DFT results

Task: estimate the PET-MAD-S 1.6 (machine-learned potential) result for Pb2SeS (P4/mmm) (3/3 SL).
Answer: volume 28 Å3/atom

Task: estimate the EAM (force field) result for hcp Ta (P63/mmc) (remark: doubtful: it relaxed to a cell whose proportions differ from the given one's by over 8%).
Answer: volume 18 Å3/atom
In experiments on Ta (P-421m), the volume is 18.44 Å³/atom (295 K, diffraction).

Q: What does DFT-PBEsol give for MnV2Mo (Immm)?
A: The volume is 13 Å3/atom.

Q: What does DFT (LDA) give for Pd5Sn (Cmmm)?
A: The volume is 15 Å3/atom.

Q: What does DFT-r2SCAN give for Li3AgH4S4 (P2)?
A: The volume is 16 Å3/atom.

Q: What does DFT-r2SCAN give for Nb2AlGa (P2/c) (2 + 2 superlattice)?
A: The volume is 17 Å3/atom.

Task: estimate the DFT-r2SCAN result for NiAuCuIn (P42/mmc).
Answer: volume 15 Å3/atom

Task: estimate the DFT-PBEsol result for TaCo3 (I4/mmm).
Answer: volume 12 Å3/atom
In the lab, TaCo3 (Pm-3m) shows a volume of 12.36 Å³/atom (diffraction).

Task: estimate the DFT-PBEsol result for YCo2Ge (Cmcm).
Answer: volume 16 Å3/atom

Q: What does EAM (force field) give for Pt3Cu2 (R-3m)?
A: The volume is 14 Å3/atom.

Q: What does DFT-r2SCAN give for TiNbC (P3m1) (3/3 SL)?
A: The volume is 14 Å3/atom.

Task: estimate the DFT-HSE06 result for Al2SSe2 (I41md).
Answer: volume 27 Å3/atom

Q: What does DFT-r2SCAN give for Ag2ScInS4 (P2221) (2/2 SL)?
A: The volume is 24 Å3/atom.

Task: estimate the DFT-r2SCAN result for Sc2BiSb (P3m1) (2/2 SL).
Answer: volume 27 Å3/atom

Q: What does PET-MAD-S 1.6 (machine-learned potential) give for BaSrHgSn (P4/mmm) (1/1 SL)?
A: The volume is 34 Å3/atom.

Q: What does DFT-PBEsol give for FePtCo2Mn4Pd4 (P1) (4/4 SL) (remark: doubtful)?
A: The volume is 13 Å3/atom.